Simulation summary

Q: What does hybrid DFT (HSE06) give for Tl2SnSTe2 (P3m1, no. 156)?
A: The C33 is 15.04 GPa, the C44 is 4.83 GPa, the Poisson's ratio (Voigt–Reuss–Hill average) is 0.392, the polycrystalline P-wave velocity is 1.874 km/s, the transverse elastic wave velocity in the polycrystal is 0.789 km/s and the θ_D^el is 85.00 K.

Q: What does PET-OMat-S (machine-learned potential) give for Ti2Ge5C7 (R3m) (+1.2% biaxial strain in the (0001) plane)?
A: The mean atomic volume is 12.8 Å³/atom.

Q: What does hybrid DFT (HSE06) give for Fr5HBr4 (I4/m, no. 87)?
A: The theoretical band-gap energy is 3.53 eV.

Q: What does rVV10 give for LaBr2 (R3m, no. 160) (under biaxial strain of +2.4% in the (0001) plane)?
A: The mean atomic volume is 34.8 Å³/atom.
Experiment gives unstrained LaBr2 (P63/mmc) a volume of 33.71 Å³/atom (diffraction).